| compound | space group | system | method | calculated widest gap near the Fermi level [eV] | calculated gap between filled and empty levels [eV] | net spin moment of the cell [μB] | largest spin moment on one atom [μB] | experimental value |
|---|---|---|---|---|---|---|---|---|
| Sn$_2$TiO$_4$ | P4$_2$/mbc, no. 135 | Pd-on-Sn substitution, sublattice concentration 1/8 | DFT-HSE06 | 0.878 | 0.722 | 0.000 | 0.000 | Sn2TiO4 (P42/mbc): optical gap = 1.5 eV (roughly, the onset of the photovoltage, at an unstated temperature, by surface photovoltage spectroscopy, on a powder) |
| MgTeMoO6 | - | Ta substituting for Mo in a sheet, 1 in 4 | HSEsol | 2.600 | 0.982 | 1 | 0.221 | - |